Calculated properties

Crystal & Space group & Theory & Result & lab value \\
\hline
Cs$_5$TcO$_4$F$_2$ & Amm2 & r²SCAN+rVV10 & distance to the next valence band of its spin 0.05 eV & - \\
Rb$_2$CoAgH$_6$ & P$\bar{3}$m1 & r²SCAN & gap slope with pressure 48.8 meV/GPa; calculated gap slope with log volume -1.09 eV; calculated least direct gap slope with log volume -1.39 eV; hydrostatic bulk modulus 22.3 GPa & - \\
RbNp$_3$O$_9$ & Pm & r²SCAN & formation energy -2.99 eV per atom & - \\
La2Ru3B5 & C2 & r²SCAN & mean Bader charge (La) 1.51 e; mean Bader charge (Ru) -0.34 e; mean Bader charge (B) -0.40 e & - \\
HfNb4Mo5 & P4/mmm & r²SCAN & states at the Fermi level 0.79 per eV per atom & - \\
Zr$_6$FeGe$_2$ & P$\bar{6}$2m & r²SCAN & interband ε2 (0.5 eV) 86; interband ε2 (0.75 eV) 57; interband ε2 (1 eV) 34; interband ε2 (1.25 eV) 28; interband ε2 (1.5 eV) 25; interband ε2 (2 eV) 19 & - \\
Na2Al2Te3S & C2 & r²SCAN+rVV10 shifted to the HSE06 gap & onset of direct absorption at 1 per μm 3.61 eV; calculated onset above band gap 0.41 eV; onset of direct absorption at 10 per μm 3.89 eV; direct absorption at 589 nm 0.00 per μm; efficiency of an ideal solar cell 0.5 μm thick by direct absorption 1.3 % & - \\
Sn$_6$As$_2$Te$_3$S & C2/m & r²SCAN+rVV10 & electrons per atom (filled shells, Sn 5s) 1.8; band centre from the Fermi level (filled shells, Sn 5s) -6.31 eV; electrons per atom (filled shells, Sn 5p) 2.0; electrons per atom (filled shells, As 4s) 1.7; band centre from the Fermi level (filled shells, As 4s) -10.77 eV; electrons per atom (filled shells, As 4p) 3.6 & - \\
copper germanate & P$\bar{1}$ & r²SCAN+U & calculated band gap 2.25 eV & CuGeO3 (orthorhombic chain germanate, Pmma): band gap = 3.5 eV (optical absorption) \\
La$_2$ScIr$_4$Si$_3$ & P$\bar{4}$m2 & r²SCAN & bulk modulus 160 GPa & - \\
YZrGa$_4$ & Immm & r²SCAN & formation energy -0.65 eV per atom & - \\
BaMoFeP$_2$ & I$\bar{4}$m2 & r²SCAN & log moment slope with log volume 0.36; hydrostatic bulk modulus 83.7 GPa & - \\